DFT results

RbFeO2 (Pnma) | DFT (PBE) | largest atom-resolved magnetic moment 3.16 μ_B | μ0M 0.00 T | FM stabilisation energy against the most favourable competing order -680 meV per magnetic atom [experiment: RbFeO2 (Pbca): ordered moment 3.925 μB (for Fe, neutron powder diffraction)]
Ni3AsO6 (P1) | r2SCAN+U | largest atom-resolved magnetic moment 1.68 μ_B | μ0M 0.00 T | FM stabilisation energy against the most favourable competing order -2 meV per magnetic atom